Simulation summary

| crystal | space group | system | observed | method | remark | result |
|---|---|---|---|---|---|---|
| Cs₂TeCl₄Br₂ | I4/mmm | - | - | DFT (PBEsol) | - | volume 33 Å3/atom |
| PbGe3SSe3 | Cm | -2.25% uniaxial strain along [010] | - | HISS | - | volume 25 Å3/atom |
| ScTaPt4Ga2 | P-6m2 | at 3 GPa | - | DFT (PBEsol) | - | density of electronic states g(E) within roughly 0.2 eV on either side of the Fermi level 0.436 states/eV per atom |
| L12 FePd₃ | - | -0.8% uniaxial strain parallel to [110] | unstrained FePd3 (Cu3Au (L1_2) type, ordered, Pm-3m): ordered moment = 3 μB (for Fe, extrapolated to 0 K, neutron diffraction and magnetization) | DFT (r2SCAN) | - | density of electronic states g(E) within roughly 0.2 eV on either side of the Fermi level 0.545 states/eV per atom; average v_F 3.737 10⁵ m/s; spin polarization near the Fermi level -49.18 %; largest on-site spin moment 3.577 μ_B; strain energy per atom 0.612 meV atom⁻¹; stress along the uniaxial loading direction (positive for tension) -1.737 GPa |
| Ca₄Au₄Si₃Ge | R3 | - | - | MACE-MPA-0 (machine-learned potential) | - | bulk modulus B_0 60 GPa |
| PtTeSe₄ | C2/m | - | - | r2SCAN+rVV10 | doubtful: the gap is so narrow that the bands may be crossed or inverted | calculated E_g 0.1 eV |
| CoVO4 | Cmmm | - | - | DFT (r2SCAN) | - | volume 9 Å3/atom |
| AuTlI₄ | C2/m | at 0.5 gigapascals | - | HSEsol | - | calculated E_g 0.9 eV |
| Mo₄VSTe₉ | Cm | - | - | r2SCAN+rVV10 | - | volumetric mass density 7.021 g/cc; mean nearest-neighbor separation 2.624 Å; length of lattice vector a 23.34 Å; b 3.478 Å; c lattice constant 9.431 Å; conventional-cell β 93.54 degrees |
| La₂BiTe | Cmme | biaxially strained by +0.75% in the (001) plane | - | DFT (PBEsol) | - | volume 34 Å3/atom |
| kyanite (Al₂SiO₅) | - | uniaxially strained by +3% along [010], zero transverse strain | unstrained Al2SiO5 (kyanite, P-1): band gap = 9.4 eV (300 K, normal-incidence specular reflectance) | evGW0@r2SCAN | - | calculated E_g 8.8 eV |
| WSnS₄ | Cm | - | - | vdW-DF-cx | - | density of electronic states g(E) within roughly 0.2 eV on either side of the Fermi level 0.363 states/eV per atom |
| BaLaMn₂S₅ | P4/mmm | biaxially strained by -0.75% in the (001) plane | - | PBEsol+DMFT | - | calculated E_g 0.0 eV |
| VGeO4 | I-4 | - | - | DFT (PBEsol) | - | C13 13.90 GPa; C33 47.46 GPa; C44 7.49 GPa; largest on-site spin moment 0.739 μ_B; Poisson's ratio ν_H in the Hill approximation 0.240; polycrystalline longitudinal elastic wave velocity v_l 3.300 km s⁻¹ |
| W₄GaGeC₂ | P-6m2 | - | - | MACE-MPA-0 (machine-learned potential) | - | volume 13 Å3/atom |
| CsAuSe2 | P4/mbm | at 2 GPa | - | DFT (LDA) | - | calculated E_g 0.7 eV |
| Nb2PbO6 | C2/c | - | - | DFT (PBEsol) | - | conduction-band effective mass 1.71 m0 |
| Ti₄AlSn | P-6m2 | - | - | SevenNet-0 (machine-learned potential) | - | volume 18 Å3/atom |
| NiIr₇ | I4/mmm | lattice parameters set to NiCu₇ values | - | DFT (PBEsol) | - | C33 1260 GPa; C44 513.0 GPa; Poisson's ratio ν_H in the Hill approximation 0.308; polycrystalline longitudinal elastic wave velocity v_l 7.387 km s⁻¹; polycrystalline transverse sound velocity 3.894 km s⁻¹; Debye temperature derived from elastic moduli 579.9 K |
| CaFeOS | Cmc2₁ | - | - | DFT (PBEsol) | - | ΔE_f -1.6 eV/atom |
| LaSc₂ZnN | P4/mmm | - | - | PBEsol+U+D3(BJ) | - | C33 216.1 GPa; C44 44.27 GPa; Poisson's ratio ν_H in the Hill approximation 0.258; polycrystalline longitudinal elastic wave velocity v_l 5.604 km s⁻¹; polycrystalline transverse sound velocity 3.199 km s⁻¹; Debye temperature derived from elastic moduli 398.4 K |
| Au₅LaS₄ | P-1 | - | - | PET-MAD-S 1.6 (machine-learned potential) | - | ΔE_f -0.6 eV/atom |
| Pt3Si | C2/m | -1.5% biaxial strain in the (001) plane | Pt3Si (C2/m): a = 7.724, b = 7.767, c = 5.39 Å (on the paper's own axes); unstrained Pt3Si (α, low-temperature, GePt3 type, C2/m): density = 17.56 g/cm³ | DFT (r2SCAN) | - | length of lattice vector a 7.563 Å; b 7.742 Å; c lattice constant 5.407 Å; volumetric mass density 17.27 g/cc; mean nearest-neighbor separation 2.379 Å; minimum distance from Pt to its nearest neighbors 2.338 Å |
| PdAuIn | I4mm | -1.5% uniaxial strain parallel to [001] | - | WC | - | density of electronic states g(E) within roughly 0.2 eV on either side of the Fermi level 0.371 states/eV per atom; average v_F 10.11 10⁵ m/s |